Simulation summary

O₆Pb₂SnTi in P4mm, #99 / DFT (PBE) / mass per unit volume: 8.167 g/cm3 / average nearest-neighbor distance ⟨d_NN⟩: 2.064 angstrom / unit-cell edge length a: 5.665 angstrom / unit-cell edge length c: 4.289 angstrom / minimum distance from Pb to any other atom: 2.547 angstrom
FeB-type SiZr / DFT-LDA / mass per unit volume: 5.855 g/cm3 / average nearest-neighbor distance ⟨d_NN⟩: 2.570 angstrom / unit-cell edge length a: 6.895 angstrom / unit cell dimension b: 3.745 angstrom / unit-cell edge length c: 5.242 angstrom / average nearest-neighbor distance at the 7-coordinate Zr site: 2.748 angstrom [observed: density 5.65 g/cm³ (FeB type, x-ray), a = 6.993, b = 3.784, c = 5.3 Å (powder, Debye-Scherrer XRD, on the paper's own axes)]
Pb2GaNbO6 in P4/mmm / DFT (PBE) / mass per unit volume: 8.600 g/cm3 / average nearest-neighbor distance ⟨d_NN⟩: 2.132 angstrom / unit-cell edge length a: 4.017 angstrom / unit-cell edge length c: 8.054 angstrom / average nearest-neighbor distance at the 6-coordinate Ga site: 2.021 angstrom
M'-O₄TaY in P2/c, #13 / r2SCAN meta-GGA / mass per unit volume: 7.506 g/cm3 / average nearest-neighbor distance ⟨d_NN⟩: 1.979 angstrom / unit-cell edge length a: 5.121 angstrom / unit cell dimension b: 5.466 angstrom / unit-cell edge length c: 5.311 angstrom / conventional unit cell angle β: 96.45 degrees [observed: a = 5.109, c = 5.296 Å (powder, synchrotron X-ray diffraction, on the paper's own axes); O4TaY (M' monoclinic, P2/c): density 7.55 g/cm³ (lightly doped phosphor)]
GaNbS₄ in R3̄m, #166 / DFT (PBEsol) / mass per unit volume: 4.316 g/cm3 / average nearest-neighbor distance ⟨d_NN⟩: 2.525 angstrom / unit-cell edge length a: 4.262 angstrom / unit-cell edge length c: 21.34 angstrom / average nearest-neighbor distance at the 6-coordinate Ga site: 2.685 angstrom
zinc-blende CdS, -3% uniaxial strain along [001] / DFT (PBEsol) / mass per unit volume: 4.859 g/cm3 / average nearest-neighbor distance ⟨d_NN⟩: 2.523 angstrom / minimum first-shell distance around Cd: 2.523 angstrom / distance from cadmium to the furthest atom in its first coordination sphere: 2.523 angstrom / average Poisson strain: 1.290 % [observed: unstrained CdS (cubic, F-43m): density 4.82 g/cm³]
Pd3Cu in Cmmm / DFT (PBEsol) / mass per unit volume: 11.48 g/cm3 / average nearest-neighbor distance ⟨d_NN⟩: 2.673 angstrom / unit-cell edge length a: 5.347 angstrom / unit cell dimension b: 7.640 angstrom / unit-cell edge length c: 2.710 angstrom / average nearest-neighbor distance at the 12-coordinate Pd site: 2.695 angstrom
CuO₂Sn in P4/nmm, #129 / DFT (PBEsol) / mass per unit volume: 5.634 g/cm3 / average nearest-neighbor distance ⟨d_NN⟩: 2.091 angstrom / unit-cell edge length a: 3.804 angstrom / unit-cell edge length c: 8.727 angstrom / average nearest-neighbor distance at the 4-coordinate Cu site: 1.958 angstrom
AsBrHgSr in Pmm2, #25 / DFT (PBEsol) / mass per unit volume: 6.274 g/cm3 / average nearest-neighbor distance ⟨d_NN⟩: 2.812 angstrom / unit-cell edge length a: 4.678 angstrom / unit cell dimension b: 5.899 angstrom / unit-cell edge length c: 4.249 angstrom / average nearest-neighbor distance at the 2-coordinate Hg site: 2.562 angstrom
CdI2-type IrTe₂ / DFT (PBE) / mass per unit volume: 9.845 g/cm3 / average nearest-neighbor distance ⟨d_NN⟩: 2.670 angstrom / unit-cell edge length a: 3.977 angstrom / unit-cell edge length c: 5.508 angstrom / average nearest-neighbor distance at the 6-coordinate Ir site: 2.670 angstrom [observed: density 10.3 g/cm³ (X-ray density), a = 3.93 Å (CdI2 type)]
BaHf₂O₆Sr in Imm2, #44 / DFT (PBEsol) / mass per unit volume: 8.122 g/cm3 / average nearest-neighbor distance ⟨d_NN⟩: 2.178 angstrom / unit-cell edge length a: 5.813 angstrom / unit cell dimension b: 8.185 angstrom / unit-cell edge length c: 5.826 angstrom / average nearest-neighbor distance at the 6-coordinate Hf site: 2.072 angstrom
ZrWN2 in P-3m1 / DFT (PBEsol) / mass per unit volume: 11.59 g/cm3 / average nearest-neighbor distance ⟨d_NN⟩: 2.206 angstrom / unit-cell edge length a: 2.918 angstrom / unit-cell edge length c: 5.886 angstrom / average nearest-neighbor distance at the 6-coordinate W site: 2.173 angstrom
Gd2Mo2O7 in Fd-3m, +1% uniaxial strain along [001] / DFT (PBEsol) / mass per unit volume: 7.508 g/cm3 / average nearest-neighbor distance ⟨d_NN⟩: 2.078 angstrom / minimum first-shell distance around Mo: 2.020 angstrom / distance from molybdenum to the furthest atom in its first coordination sphere: 2.022 angstrom / average Poisson strain: -0.295 %
calcite-type BO₃Sc / DFT (PBE) / mass per unit volume: 3.361 g/cm3 / average nearest-neighbor distance ⟨d_NN⟩: 1.538 angstrom / unit-cell edge length a: 4.793 angstrom / unit-cell edge length c: 15.47 angstrom / average nearest-neighbor distance at the 6-coordinate Sc site: 2.143 angstrom [observed: density 3.45 g/cm³ (calcite type), a = 4.754, c = 15.277 Å (powder, X-ray diffraction at ambient conditions)]
AlLi in P4/mmm, #123 / DFT (PBEsol) / mass per unit volume: 1.857 g/cm3 / average nearest-neighbor distance ⟨d_NN⟩: 2.702 angstrom / unit-cell edge length a: 3.068 angstrom / unit-cell edge length c: 3.222 angstrom / average nearest-neighbor distance at the 8-coordinate Al site: 2.702 angstrom [observed: AlLi (δ, cubic, Fd-3m): density 1.725 g/cm³]
CFe₂O in R3̄m, #166 / DFT-LDA / mass per unit volume: 7.058 g/cm3 / average nearest-neighbor distance ⟨d_NN⟩: 1.966 angstrom / unit-cell edge length a: 2.855 angstrom / unit-cell edge length c: 13.96 angstrom / average nearest-neighbor distance at the 6-coordinate Fe site: 2.025 angstrom
HfNbAlC in P-6m2, P-6m2 order with 0% unlike pairs / DFT (PBE) / mass per unit volume: 8.219 g/cm3 / average nearest-neighbor distance ⟨d_NN⟩: 2.398 angstrom / unit-cell edge length a: 3.202 angstrom / unit-cell edge length c: 28.25 angstrom
ScAl2BP4 in P3m1 / DFT (PBE) / mass per unit volume: 2.461 g/cm3 / average nearest-neighbor distance ⟨d_NN⟩: 2.252 angstrom / unit-cell edge length a: 3.743 angstrom / unit-cell edge length c: 12.99 angstrom / average distance from the P site to its first coordination shell: 2.317 angstrom
Cs₃F₁₂In₂Li₂Rb in R3m, #160 / r2SCAN meta-GGA / mass per unit volume: 4.803 g/cm3 / average nearest-neighbor distance ⟨d_NN⟩: 2.240 angstrom / unit-cell edge length a: 6.163 angstrom / unit-cell edge length c: 30.13 angstrom / average nearest-neighbor distance at the 2-coordinate F site: 2.131 angstrom
S₂Si in P4₂/nmc, #137 / PBE+D3(BJ) / mass per unit volume: 2.493 g/cm3 / average nearest-neighbor distance ⟨d_NN⟩: 2.157 angstrom / unit-cell edge length a: 3.355 angstrom / unit-cell edge length c: 10.92 angstrom / minimum distance from Si to any other atom: 2.157 angstrom [observed: S2Si (orthorhombic, Ibam): density 2.04 g/cm³]
AgInSn₂ in P6̄m2, #187 / r2SCAN meta-GGA / mass per unit volume: 7.344 g/cm3 / average nearest-neighbor distance ⟨d_NN⟩: 2.885 angstrom / unit-cell edge length a: 4.515 angstrom / unit-cell edge length c: 11.79 angstrom / average nearest-neighbor distance at the 8-coordinate Ag site: 2.889 angstrom
wurtzite HgTe in P63mc / DFT (PBEsol) / mass per unit volume: 7.886 g/cm3 / average nearest-neighbor distance ⟨d_NN⟩: 2.819 angstrom / unit-cell edge length a: 4.599 angstrom / unit-cell edge length c: 7.546 angstrom / average nearest-neighbor distance at the 4-coordinate Hg site: 2.821 angstrom [observed: HgTe (cubic, F-43m): density 8120 kg/m³]
InS in I4/mcm, #140 / r2SCAN meta-GGA / mass per unit volume: 4.758 g/cm3 / average nearest-neighbor distance ⟨d_NN⟩: 2.697 angstrom / unit-cell edge length a: 7.877 angstrom / unit-cell edge length c: 6.609 angstrom / average nearest-neighbor distance at the 2-coordinate S site: 2.494 angstrom [observed: InS (Pnnm): density 5.18 g/cm³]
ZrTa3Si4 in Pm / DFT (PBEsol) / mass per unit volume: 9.975 g/cm3 / average nearest-neighbor distance ⟨d_NN⟩: 2.515 angstrom / unit-cell edge length a: 5.040 angstrom / unit cell dimension b: 3.779 angstrom / unit-cell edge length c: 6.524 angstrom / conventional unit cell angle β: 90.73 degrees